* Cd3TeO6 (space group R-3): DFT-r2SCAN atomic volume 13.5 Å3/atom
* AlGeO3 (space group P-31m, #162): DFT-r2SCAN atomic volume 11.7 Å3/atom
* ErCu2Ga2 intermetallic (space group P4/nmm, #129): DFT-r2SCAN atomic volume 16.5 Å3/atom
* Ni2V4O9 (nickel vanadium oxide) (space group P1, #1): r2SCAN+U atomic volume 9.9 Å3/atom
* TiNb2C3 (titanium niobium carbide) (space group C2/m, #12): DFT-PBEsol atomic volume 10.7 Å3/atom
* Ag6Cd intermetallic (space group R-3, #148): DFT-r2SCAN atomic volume 17.8 Å3/atom
* YMnSi (yttrium manganese silicide) (space group P4/nmm, #129): DFT-r2SCAN atomic volume 19.3 Å3/atom
* NiAs-type scandium monotelluride (space group P6_3/mmc, #194): r2SCAN+rVV10 atomic volume 25.3 Å3/atom
* Cu2SnSeS2 (space group Cc, #9): DFT-HSE06 atomic volume 21.4 Å3/atom
* beta-zinc molybdate: rev-vdW-DF2 atomic volume 11.0 Å3/atom [expt.: ZnMoO4 (P-1): volume = 14.27 Å³/atom (diffraction)]
* NaMgBi2 (space group I4/mmm): r2SCAN+rVV10 atomic volume 30.0 Å3/atom
* LiSiS2 (space group P2/m, #10): DFT-HSE06 atomic volume 18.9 Å3/atom
* NdBiO2Cl2 (space group P4mm, #99): DFT-HSE06 atomic volume 18.6 Å3/atom
* Y2Ni intermetallic (space group Pnma, #62): DFT-r2SCAN atomic volume 23.6 Å3/atom
* AgI2 (silver iodide) (space group C2/m, #12): r2SCAN+rVV10 atomic volume 33.7 Å3/atom
* ZrTe2 (space group P-3m1): vdW-DF3-opt2 atomic volume 29.5 Å3/atom